First-principles data

GaB4As5 [Cm] by HSE06 -> formation energy -0.08 eV atom⁻¹
Nb3HfC4 [Cmmm, #65] by PBEsol -> lowest Γ-point phonon frequency excluding acoustic modes (imaginary reported as negative) 114.4 cm-1, e-ph coupling constant 0.670, mean free path of electrons at 300 K 4.677 nm
LaLuC2 [R-3m, #166], cell parameters taken from LuLaO2 by r2SCAN+rVV10 -> D(E) averaged from about 0.2 eV below to about 0.2 eV above E_F 1.230 states/eV per atom
2H-SiC [P63mc], +1.6% biaxial strain in the (11-20) plane by HSE06 -> computed VBM–CBM gap 3.19 eV; vs experiment: unstrained SiC (2H, P63mc): band gap = 3.33 eV (indirect, exciton gap)
GaCu2BSe4 [I-4, #82] by r2SCAN -> effective mass of electrons 0.13 m₀
Ba4S3O [C2/m, #12] by HSE06 -> computed VBM–CBM gap 2.87 eV
GaCuLaCa [F-43m, #216] by PBEsol -> lowest Γ-point phonon frequency excluding acoustic modes (imaginary reported as negative) 72.10 cm-1
K3Ag3Bi2 [R-3m] by MACE-MPA-0 (machine-learned potential) -> elastic stiffness coefficient c44 7.99 GPa, polycrystalline Poisson's ratio ν (Hill average) 0.315, longitudinal wave velocity of the polycrystalline aggregate 2.446 km/s, transverse wave speed c_T in a polycrystalline solid 1.270 km/s, θ_D from the mean sound velocity 131.8 K
BiInCu [P63mc, #186], cell parameters taken from AuInBi by PET-OMat-S (machine-learned potential) -> lowest Γ-point phonon frequency excluding acoustic modes (imaginary reported as negative) 20.07 cm-1
Lu2YMgO [P4/mmm, #123] by r2SCAN -> basal-plane resistivity due to electron-phonon scattering at 300 K 36.87 μΩ·cm, 300 K lattice-scattering resistivity along c 33.39 μΩ·cm, e-ph coupling constant 0.375, mean free path of electrons at 300 K 6.383 nm
zirconium diselenide (ZrSe2) [R-3m, #166], at 1 GPa by r2SCAN0 -> computed lowest direct band-gap energy E_dir 2.715 eV; vs experiment: ZrSe2 (P-3m1) at ambient pressure: smallest direct gap = 1.61 eV
CoCs2Cl4F2 [I4/mmm, #139] by r2SCAN (remark: doubtful: the run may have ended in a false, metastable or unconverged electronic or spin state) -> average volume per atom 27.1 Å^3/atom
Fr2NaTl3Cl6 [Amm2] by PBEsol -> directional harmonic mean hole mass ⟨1/m_h*⟩⁻¹ 0.754 m₀
Pt3Rh [I4/mmm, #139] by PBEsol -> computed VBM–CBM gap 0.00 eV
TiWRu2 [Cmcm] by OFR2 -> D(E) averaged from about 0.2 eV below to about 0.2 eV above E_F 0.944 states/eV per atom
AlIn2P3 [Cm, #8] by r2SCAN -> D(E) averaged from about 0.2 eV below to about 0.2 eV above E_F 0.300 states/eV per atom